With PET-OMat-S (machine-learned potential), we obtain for ordered Sn₀.₁Ge₀.₂Si₀.₇ (space group R3m) a formation enthalpy of 0.07 eV atom⁻¹. Calculations on AgCuGa₂O₄ (space group P6̄m2) (-3.6% isotropic strain within the (0001) plane) with hybrid DFT (HSE06) yield a computed band gap of 1.75 eV. Calculations on ordered AlP₀.₈As₀.₂ (space group I4̄m2) (at 2 GPa) with DFT (r2SCAN) (remark: without LO-TO splitting) yield a highest optical phonon frequency at Γ of 490 cm-1. Calculations on ordered Mg₀.₆Hg₀.₄Se₀.₆Te₀.₄ (space group Cm) with DFT (r2SCAN) yield a computed min. direct gap of 0.816 eV. Calculations on Hf₂S₂Se₄Zr (space group P3m1) with DFT (LDA) (remark: doubtful: the gap is so narrow that the bands may be crossed or inverted) yield a computed min. direct gap of 0.890 eV. With hybrid DFT (HSE06), we obtain for BrNaO₆Ra₂ (space group Fm3̄m) (-1% isotropic strain within the (001) plane) a V/N of 14.4 Å^3/atom. In the lab, Pt3Sn (Pm-3m) shows a volume of 16.00 Å³/atom (diffraction). Calculations on L12 Pt₃Sn (space group Pm3̄m) with MACE-MPA-0 (machine-learned potential) yield a V/N of 16.7 Å^3/atom. Calculations on Ba2Sr2As2O (space group I4/mmm) with DFT (r2SCAN) yield a computed band gap of 0.94 eV. With r²SCAN+D3(BJ), we obtain for ordered Hf₀.₇₅Zr₀.₂₅S₂ (space group Pm) a mean interatomic distance between hafnium and its 6 nearest neighbouring atoms of 2.542 Å and a mean interatomic distance between zirconium and its 6 nearest neighbouring atoms of 2.559 Å. Calculations on CaFe₂Si₂ (space group I4/mmm) (uniaxially strained by +2% along [100], zero transverse strain) with HSE12 yield a computed band gap of 0.00 eV. With DFT-PBEsol, we obtain for nickel niobate (space group C2/m) a Debye temperature from elastic constants of 425.6 K. Calculations on O₅Sr₃Zn₂ (space group Immm) with vdW-DF2 yield an electron effective mass m* of 0.31 m₀. With r²SCAN+D3(BJ), we obtain for Mg2STe (space group R3m) a computed band gap of 2.10 eV. With DFT (LDA), we obtain for ordered RbAgSe₀.₅Te₀.₅ (space group P6̄m2) (-1% isotropic strain within the (101̄0) plane) a V/N of 29.0 Å^3/atom. With DFT (r2SCAN), we obtain for ordered In₀.₂Al₀.₈N (space group R3̄m) (-0.8% isotropic strain within the (0001) plane) an E_strain of 2.589 meV atom⁻¹ and a mean in-plane stress σ_∥ (positive = tensile) of -5.480 GPa. With MS-PBEl, we obtain for Cu₃V (space group Fm3̄m) a formation enthalpy of 0.13 eV atom⁻¹. With r²SCAN+rVV10, we obtain for La2Zn3NiAl2 (space group P3m1) a density of states within about 0.2 eV of the Fermi energy of 0.615 states/eV per atom. Calculations on AgB₂CuS₄ (space group I4̄) with DFT-PBEsol yield a V/N of 14.7 Å^3/atom. Calculations on Ba₂Cu₂O₂Se₂Zn (space group I4/mmm) with DFT (r2SCAN) (remark: without LO-TO splitting) yield a highest optical phonon frequency at Γ of 417 cm-1. Calculations on Br₂Cl₂Cs₂Pt (space group Pmm2) with DFT (r2SCAN) yield a lattice parameter along the a axis of 4.840 Å, a unit-cell parameter b of 7.594 Å, a cell length c of 7.586 Å, a calculated density of 4.118 g/cm^3 and a mean NN distance of 2.714 Å. When AgPt3 (Pm-3m) is measured, the volume is 14.83 Å³/atom (diffraction). Calculations on AgPt₃ (space group I4/mmm) with WC yield a V/N of 15.5 Å^3/atom. With PET-OMat-S (machine-learned potential), we obtain for Mg₅Ni (space group P4/mmm) a formation enthalpy of -0.05 eV atom⁻¹. Calculations on GeSi₅ (space group P2/m) with DFT (r2SCAN) yield a bulk modulus B of 94 GPa. Calculations on ordered In₀.₂Ga₀.₄Al₀.₄P (space group Imm2) with DFT (LDA) yield an electron effective mass m* of 0.29 m₀.